Calculated properties

With DFT (PBEsol), we obtain for a sheet of Zr2Se3S an ionization potential (IP) of 5.67 eV.
With DFT-LDA, we obtain for Al₂SnGeO₆ (space group R3, rhombohedral) (remark: doubtful: it includes the strain energy of another functional's geometry) a formation energy from the elements of -2.40 eV/atom.
With DFT (PBEsol), we obtain for GaSc₂YN₄ (space group I4̄m2, tetragonal) an electron band mass of 0.25 m0.
With DFT (PBEsol), we obtain for a 2D sheet of W₃NbS₈ (+1.2% uniaxial strain along the shortest lattice vector) an E_vac − E_F of 5.82 eV.
With PET-MAD-S 1.6 (machine-learned potential), we obtain for Cs₂SBrF₆ (space group Fm3̄m, cubic) a Voigt–Reuss–Hill shear modulus of 7.54 GPa, a Hill Young's modulus E_H of 19.65 GPa, a C11 of 39.74 GPa, a C12 of 5.04 GPa, a C44 of 3.98 GPa and a Voigt-Reuss-Hill Poisson ratio ν_VRH of 0.303.
Calculations on HfSi₃N₄ (space group P4/mmm, tetragonal) with optB88-vdW (remark: doubtful: it includes the strain energy of another functional's geometry) yield a formation energy from the elements of -0.23 eV/atom.
Calculations on AlIn₂LuO₆ (space group R3, rhombohedral) with DFT-LDA (remark: doubtful: it includes the strain energy of another functional's geometry) yield a formation energy from the elements of -2.80 eV/atom.
In experiments on unstrained CdSbS2Br (C2/m), the volume is 24.56 Å³/atom (293 K, diffraction). With DFT (r2SCAN), we obtain for CdSbS2Br (space group C2/m) (+1.5% uniaxial strain along [100]) an atomic volume of 25.5 Å³/atom.
With DFT (PBEsol), we obtain for Na₂O₆BrCl (space group Cm, monoclinic) a formation energy from the elements of -0.70 eV/atom.
Calculations on PtNbS₄ (space group P2/m, monoclinic) (pressurized to 6 GPa) with TPSS yield an atomic volume of 17.7 Å³/atom.
With DFT (PBE), we obtain for Al₈CoLu₂ (space group P4/mmm, tetragonal) (+0.75% shear, axes [100] and [001]) a DOS near E_F (about ±0.4 eV) of 0.316 states/eV per atom.
Calculations on B2 RhY (space group Pm3̄m, cubic) (pressurized to 8 GPa) with DFT (PBE) (remark: without LO-TO splitting) yield a highest phonon wavenumber at q = 0 (without LO–TO splitting) of 158 1/cm.